Simulation summary

Task: estimate the DFT (r2SCAN) result for Pd2InO4 in I41/a.
Answer: volume 11.3 Å³/atom

Task: estimate the r²SCAN+rVV10 result for Nd3Se2I5 in Pnma.
Answer: volume 33.6 Å³/atom

Task: estimate the r²SCAN+rVV10 result for Cu2CdGeTe3Se in Cm.
Answer: volume 26.8 Å³/atom

Task: estimate the HSE06+D3 result for ordered Mg0.25Hg0.5Cd0.25Te in I-42m.
Answer: volume 33.1 Å³/atom

Task: estimate the DFT (r2SCAN) result for Ba3SrNb2O9 in P63/m.
Answer: volume 16.5 Å³/atom
Measurements on it find a volume of 16.36 Å³/atom (diffraction).

Task: estimate the hybrid DFT (HSE06) result for InSiO3 in P-31m.
Answer: volume 13.3 Å³/atom

Task: estimate the DFT (r2SCAN) result for OsB in P-6m2.
Answer: volume 10.3 Å³/atom

Task: estimate the DFT (PBEsol) result for SrSn3 in R-3m.
Answer: volume 27.9 Å³/atom

Q: What does DFT (r2SCAN) give for Zr4CoNi in I422?
A: The volume is 18.2 Å³/atom.

Q: What does r²SCAN+U give for KFeF4 in Cmcm?
A: The volume is 15.3 Å³/atom.
As measured, KFeF4 (Pmn21) has a volume of 15.11 Å³/atom (diffraction).

Task: estimate the hybrid DFT (HSE06) result for La7Cu16FeO32 in C2.
Answer: volume 11.7 Å³/atom

Q: What does DFT (r2SCAN) give for Co16SnSi15 in Fm-3m?
A: The volume is 10.8 Å³/atom.